Simulation summary

* Hg4MgSTe4 (I-4m2), at 1.5 GPa: PBEsol (remark: without LO-TO splitting) top optical phonon 278 cm⁻¹
* ordered SnS0.5Se1.5 (P-1): rVV10 (remark: without LO-TO splitting) top optical phonon 267 cm⁻¹
* IrRu5V2 (Amm2): PBEsol (remark: without LO-TO splitting) top optical phonon 252 cm⁻¹
* ordered Sn0.5Ge2.5C (R3m), +0.75% biaxial strain parallel to (0001): PBEsol (remark: without LO-TO splitting) top optical phonon 875 cm⁻¹
* w-BN (P63mc), -0.5% biaxial strain in the (11-20) plane: r2SCAN (remark: without LO-TO splitting) top optical phonon 1149 cm⁻¹ [experiment: unstrained BN (hexagonal, AA' stacking, P63/mmc): highest zone-centre phonon 1367 cm⁻¹ (infrared spectroscopy)]
* AlLiCs2Cl6 (Fm-3m), +2.25% biaxial strain parallel to (111): vdW-DF-cx (remark: without LO-TO splitting) top optical phonon 343 cm⁻¹
* TaFePtPd (I-4m2): HSE06 (remark: without LO-TO splitting) top optical phonon 196 cm⁻¹
* Pd3ScMg2 (P4/mmm), under uniaxial strain of +3% in the [110] direction, other dimensions fixed: r2SCAN (remark: without LO-TO splitting) top optical phonon 291 cm⁻¹
* VN2S6 (R3), +0.75% biaxial strain in the (0001) plane: rVV10 (remark: without LO-TO splitting) top optical phonon 696 cm⁻¹
* CdZn2S3 (Cc), at 2 GPa: PBEsol (remark: without LO-TO splitting) top optical phonon 343 cm⁻¹
* Zn5MgS4Se2 (P3m1): MACE-MPA-0 (machine-learned potential) (remark: without LO-TO splitting) top optical phonon 351 cm⁻¹
* Mg3TaN3 (Cmcm), +2% biaxial strain in the (100) plane, other dimensions held: PBEsol (remark: without LO-TO splitting) top optical phonon 833 cm⁻¹
* MgSc2Al (Fm-3m): r2SCAN (remark: without LO-TO splitting) top optical phonon 288 cm⁻¹
* CdBaB2O5 (C2): r2SCAN+D3(BJ) (remark: without LO-TO splitting) top optical phonon 1334 cm⁻¹
* antiperovskite AlTi3C, [110] axis strained uniaxially by +0.75%: SevenNet-l3i5 (machine-learned potential) (remark: without LO-TO splitting) top optical phonon 598 cm⁻¹
* AlInS3 (R3c): PBEsol (remark: without LO-TO splitting) top optical phonon 366 cm⁻¹
* AlIr2TaCa (I-4m2): SOGGA11 (remark: without LO-TO splitting) top optical phonon 315 cm⁻¹
* SnAuNi2 (Fm-3m): PET-OMAD-S (machine-learned potential) (remark: without LO-TO splitting) top optical phonon 204 cm⁻¹
* ZnHgSe2 (Cm), +1% uniaxial strain along [001]: Stillinger-Weber (force field) (remark: without LO-TO splitting) top optical phonon 312 cm⁻¹
* Fr6Te2SeS (P3): PBEsol (remark: without LO-TO splitting) top optical phonon 361 cm⁻¹
* ZnPdCe2O6 (R-3): PBEsol (remark: without LO-TO splitting) top optical phonon 531 cm⁻¹
* HfZrCS (P63mc): PBEsol (remark: without LO-TO splitting) top optical phonon 602 cm⁻¹
* GaCo2Hf (Fm-3m): SOGGA (remark: without LO-TO splitting) top optical phonon 224 cm⁻¹
* ZnHgSeTe (R3m): r2SCAN (remark: without LO-TO splitting) top optical phonon 174 cm⁻¹